Simulation summary

trigonal V2O in No. 164 by LDA → volume 10 Å³/atom
CdHg2ZnS4 in Cm, -0.5% uniaxial strain along [100] by PET-OMat-S (machine-learned potential) → volume 25 Å³/atom
Cu2CdSiS4 in Pc by HSE06 → volume 20 Å³/atom [lab value: Cu2CdSiS4 (Pmn21): volume 19.24 Å³/atom (diffraction)]
tetragonal CdZnSnSe4 in No. 82 by r2SCAN → volume 27 Å³/atom
rhombohedral NbRu3Si4 in No. 146 by HSE06 → volume 13 Å³/atom
tetragonal HfPdCuSi2 in No. 119 by HSE12s+SOC → volume 15 Å³/atom
Cu3Pt in Pm-3m by HSE06 → volume 13 Å³/atom
Ta7Al in Cmmm by r2SCAN → volume 18 Å³/atom
TiTa2NbC2 in Pm by HISS → volume 13 Å³/atom
W2Ge3 in I4/mmm by r2SCAN+SOC → volume 15 Å³/atom
tetragonal LaZr2Ir2 in No. 139 by TM → volume 22 Å³/atom
trigonal GaAl3As3Sb in No. 156 by r2SCAN → volume 24 Å³/atom
ε-Au3In, external pressure of 9 GPa by PBEsol → volume 17 Å³/atom [lab value: Au3In (Pmmn) at ambient pressure: volume 17.98 Å³/atom (diffraction)]
cubic Li3SbS4 in No. 215, under biaxial strain of +1% in the (001) plane by PBEsol → volume 21 Å³/atom
tetragonal YRu2GeP in No. 107 by r2SCAN → volume 17 Å³/atom
trigonal CdSe in No. 152 by Stillinger-Weber (force field) (remark: doubtful) → volume 27 Å³/atom [lab value: CdSe (P63mc): volume 28.05 Å³/atom (diffraction)]